## lanthanum vanadate (space group I4₁/a)
HSE06 (on a learned potential's structures, which DFT didn't relax again where its forces were small, with any size correction from that potential's own relaxations, and in HSE06's lattice) results
3D migration barrier of interstitial H (HSE06): 0.563 eV

## Ag₂ZnSiSeS₃ (space group Cm)
r2SCAN+rVV10 results
net magnetization: 0.00 μ_B/atom

## (010)-oriented ZnMnSi₂O₆ surface (space group P2₁/c)
DFT-r2SCAN results
specific surface energy: 0.86 J m-2

## (001)-oriented zirconium trisulfide surface (space group P2₁/m)
r2SCAN+D4 results
specific surface energy: 0.13 J m-2

## Ba₃Fe₂O₆ (space group R-3)
r2SCAN+U results
formation energy from the elements: -2.42 eV per atom

## Mg₄Hf₁₂ON₁₅ (space group I4/mmm), spin polarisation off
DFT-r2SCAN results
volume: 11.3 Å^3/atom

## (001)-oriented Nb₃N surface (space group Pnma)
DFT (LDA) results
work function φ: 3.90 eV

## (01-12)-oriented Pd₂Pt surface (space group P-3m1)
DFT-r2SCAN results
specific surface energy: 1.78 J m-2

## GaAl₂N₃ (space group Cmc2₁)
an optimally tuned hybrid with spin-orbit coupling results
calculated band gap: 5.49 eV
expt.: GaAl2N3 (alloy, P63mc): band gap = 4.87 eV (film, optical transmittance and reflectance)

## Ag₂CdSnSe₂S₂ (space group Pc), carriers: holes
HSE06 with spin-orbit coupling where it matters, averaged at 300 K, over all directions results
average effective mass of holes with the HSE06 hybrid functional: 1.00 m0

## Mg₂Zn₃SeS₄ (space group Imm2)
DFT-r2SCAN results
rigidity modulus: 28 GPa
elastic modulus: 73 GPa

## ScTi₂VC₃N (space group Amm2)
DFT-r2SCAN results
K0: 257 GPa